compound  symmetry  lab value  method  density [g/cc]  mean nearest-neighbour (NN) spacing [Å]  length of lattice vector a [Å]  mean Ag-site bond distance (CN = 6) [Å]
rock-salt AgCl  Fm-3m  density = 5.56 g/cm³ (cerargyrite, given as specific gravity), a = 5.55 Å  PBEsol  5.887  2.724  5.448  2.724